{"formula": "Te", "sg": "Pm-3m", "case": "+1% (001) biaxial strain", "xc": "PET-MAD-S 1.6 (machine-learned potential)", "mean atomic volume [Å^3/atom]": 33, "lab value": "unstrained Te (P3221): volume 33.77 Å³/atom (diffraction)"}
{"formula": "Mg2Cd2Se3Te", "sg": "Cm", "xc": "DFT (PBE)", "mean atomic volume [Å^3/atom]": 30}
{"formula": "PdAu3", "sg": "C2/m", "xc": "EAM (force field)", "mean atomic volume [Å^3/atom]": 16}
{"formula": "B2 CoAl", "xc": "DFT (LDA)", "mean atomic volume [Å^3/atom]": 11}
{"formula": "FePd2Pt", "sg": "Pmmm", "case": "-0.8% uniaxial strain along [010]", "xc": "SevenNet-l3i5 (machine-learned potential)", "mean atomic volume [Å^3/atom]": 15}
{"formula": "ordered Ga0.6Al0.4Sb", "sg": "R3m", "case": "at p = 6 GPa", "xc": "BLYP", "mean atomic volume [Å^3/atom]": 29}
{"formula": "AlB2P2As", "sg": "I-4m2", "xc": "DFT (PBEsol)", "mean atomic volume [Å^3/atom]": 15}
{"formula": "NbO", "sg": "Pm-3m", "case": "+1% (001) biaxial strain", "xc": "DFT (PBEsol)", "mean atomic volume [Å^3/atom]": 12, "lab value": "unstrained NbO (Pm-3m): volume 12.44 Å³/atom (diffraction)"}
{"formula": "ordered In0.75Al0.25P", "sg": "R3m", "case": "-1% (0001) biaxial strain", "xc": "DFT (PBEsol)", "mean atomic volume [Å^3/atom]": 24}
{"formula": "ScGaN2", "sg": "R-3m", "xc": "DFT (r2SCAN)", "mean atomic volume [Å^3/atom]": 10}
{"formula": "Nb2CN", "sg": "R-3m", "case": "+2.4% biaxial strain in the (0001) plane", "xc": "DFT (LDA)", "mean atomic volume [Å^3/atom]": 11}
{"formula": "ordered CdS0.5Se0.5", "sg": "P3m1", "case": "at p = 1.5 GPa", "xc": "DFT (PBEsol)", "mean atomic volume [Å^3/atom]": 26}